DFT (PBEsol) predicts that YbNi₄As₂ (space group P4₂/mnm) has a calculated band gap of 0.00 eV. As measured, YbNi4As2 (P42/mnm) has a band gap of 0 eV (a metal, no gap).